Computed values

Crystal  Symmetry  Case  Method  Remark  Result  experiment
Lu4S3O4  Amm2  -  HSE06  -  volume 16.0 Å³ per atom  -
K3NbSe4  I-43m  -  HSE06  -  calculated band gap 2.58 eV  -
Sr2AlTaO6  Fm-3m  on the lattice of Ba2AlTaO6  PBEsol  without LO-TO splitting  highest zone-center phonon 785 cm⁻¹  -
CsCl-type IrGa  Pm-3m  -  PET-OMAD-S (machine-learned potential)  -  volume 13.8 Å³ per atom  volume 13.55 Å³/atom (diffraction)
ordered Cd0.75Zn0.25S0.5Te0.5  Pmm2  -  rSCAN  doubtful: it includes the strain energy of another functional's geometry  formation energy -0.65 eV per atom  -
HfNbInAl  P4mm  -  PBEsol  -  lowest optical phonon at the zone centre (negative if imaginary) 92.80 cm⁻¹; resistivity from phonons at 300 K (in the basal plane) 17.57 μΩ cm; resistivity from phonons at 300 K (along c) 25.09 μΩ cm; electron-phonon coupling constant λ 0.276; electrons' mean free path at 300 K 9.450 nm  -
WCo  Pmma  -  HSEsol+SOC  -  volume 12.4 Å³ per atom  -
Ca2AuCu3  Cm  -  BEEF-vdW  -  density of states within about 0.2 eV of the Fermi level 0.371 states/eV per atom  -
barium titanium sulfide (BaTiS3)  R-3c  -  MS1  doubtful  electron effective mass 0.31 electron masses  -
9R-barium ruthenate  R-3m  -3.6% uniaxial deformation along [11-20]  PBEsol  -  calculated band gap 0.00 eV  -
Na2PbZnF6  Fm-3m  -  r2SCAN  -  volume 16.6 Å³ per atom  -
ordered In0.25Ga0.75Te0.5Se0.5  R3m  -  rVV10  -  elastic constant C44 10.50 GPa; Poisson's ratio (Hill average) 0.265  -
ordered NaInTe0.5Se1.5  C2  -  SCAN+rVV10  -  calculated band gap 1.76 eV  -
Li2Ba2ZrSe5  C2/m  -  PET-OMat-S (machine-learned potential)  -  formation energy -1.61 eV per atom  -
RbK2H2F  I4/mmm  biaxially strained by -0.75% in the (001) plane  r2SCAN  without LO-TO splitting  highest zone-center phonon 754 cm⁻¹  -
BaAu4ZnIn  I-4m2  -  LDA  -  calculated band gap 0.00 eV  -
InB3Sb2As2  R3m  -  HSEsol  -  density of states within about 0.2 eV of the Fermi level 0.054 states/eV per atom  -
aluminum diboride (AlB2)  P6/mmm  -  PET-OMAD-S (machine-learned potential)  -  shear modulus (Hill average) 104.8 GPa; Young's modulus (Hill average) 264.6 GPa; elastic constant C11 564.4 GPa; elastic constant C12 97.27 GPa; elastic constant C13 -0.44 GPa; elastic constant C33 394.0 GPa  Young's modulus 500 GPa (single crystal, platelets, tensile, in platelet plane)
Ti2GaS  R3m  -  SevenNet-l3i5 (machine-learned potential)  without LO-TO splitting  highest zone-center phonon 372 cm⁻¹  -
YSeO3F  P21/m  +0.75% uniaxial deformation along [100]  SCAN0  -  calculated smallest direct gap 6.514 eV  -
ordered CdSiP1.5Sb0.5  C2  -  r2SCAN+rVV10  -  volume 23.0 Å³ per atom  -
Ag6InSn  Fm-3m  -  WC  doubtful: it includes the strain energy of another functional's geometry  formation energy -0.03 eV per atom  -
Ta2ZrC3  Immm  -  r2SCAN  -  phonon-limited resistivity at 300 K 19.6 μΩ cm  -
In3Ga2B2Bi7  R3m  -  PET-OMAD-S (machine-learned potential)  -  volume 30.6 Å³ per atom  -